compound  space group  case  experiment  method  remark  result
KGeVCl6  C2  spins up-down-up-down  -  PBEsol  -  highest spin magnetic moment among all atomic sites 1.903 Bohr magnetons; relative energy (FM start = 0) 96.83 meV per V atom
Cu2USr2S5  C2/m  -  -  HSE06  -  highest spin magnetic moment among all atomic sites 2.051 Bohr magnetons
PuPd2Si2  I4/mmm  +0.8% biaxial strain in the (110) plane  -  PBEsol  doubtful: the result may have an error that comes from the set-up or the analysis  highest spin magnetic moment among all atomic sites 4.840 Bohr magnetons
C16Co2F24Se8  P-1  -  -  PBEsol+SOC  -  highest spin magnetic moment among all atomic sites 0.781 Bohr magnetons; maximum on-site orbital magnetic moment (absolute value) 0.050 Bohr magnetons
Th3P4-type U3Sb4  -  +2.4% biaxial strain in the (111) plane  unstrained U3Sb4 (Th3P4 type, I-43d): ordered moment 1.72 μB (for U, U1-4 sites, net moment along [001])  PBEsol+SOC  -  highest spin magnetic moment among all atomic sites 1.671 Bohr magnetons; maximum on-site orbital magnetic moment (absolute value) 2.684 Bohr magnetons
eriochalcite (H4CuO2Cl2)  -  -  -  r2SCAN+rVV10  -  highest spin magnetic moment among all atomic sites 0.660 Bohr magnetons
rhombohedral HoOF  -  -  -  PBEsol  -  highest spin magnetic moment among all atomic sites 3.863 Bohr magnetons
Fe3GaBa2O8  P3  -  -  r2SCAN  not the ground state  highest spin magnetic moment among all atomic sites 3.838 Bohr magnetons
Co4Ir3Ru  C2/m  spins parallel  -  AM05  -  highest spin magnetic moment among all atomic sites 1.218 Bohr magnetons
hexagonal NiCsF3  P63/mmc  spins alternating (0001) planes  NiCsF3 (P63/mmc): ordered moment 2.26 μB (for Ni, neutron diffraction)  r2SCAN+rVV10  -  highest spin magnetic moment among all atomic sites 1.735 Bohr magnetons; relative energy E_rel (FM-initialized state taken as zero) 8.68 meV per Ni atom
Ca3NiMnO6  R-3c  -2.4% biaxial strain in the (11-20) plane  unstrained Ca3NiMnO6 (R-3c): ordered moment 2.2 μB (for Mn, neutron powder diffraction)  HSE06  not the ground state  highest spin magnetic moment among all atomic sites 2.873 Bohr magnetons; median ħω of optical transitions 9.686 eV
β-CrPO4  Cmcm  spins ferromagnetic  CrPO4 (β, CrVO4 type, Cmcm): ordered moment 2.5 μB (for Cr, neutron diffraction)  optB88-vdW  -  highest spin magnetic moment among all atomic sites 2.761 Bohr magnetons
MnNaCs2H6  P-3m1  +3% biaxial strain in the (0001) plane  -  PBEsol  -  highest spin magnetic moment among all atomic sites 2.075 Bohr magnetons; strain energy 2.869 meV/atom; half-trace of the in-plane stress tensor (compression negative) 0.916 GPa
FeLa2O4  I4/mmm  -  -  HSE06  -  highest spin magnetic moment among all atomic sites 3.518 Bohr magnetons
Cs3MnO4  I-42m  on the lattice of Cs3ReO4  -  PBEsol+SOC  -  highest spin magnetic moment among all atomic sites 1.575 Bohr magnetons; maximum on-site orbital magnetic moment (absolute value) 0.034 Bohr magnetons
NdSb2O4Cl  P4/mmm  -  -  BEEF-vdW  -  highest spin magnetic moment among all atomic sites 2.863 Bohr magnetons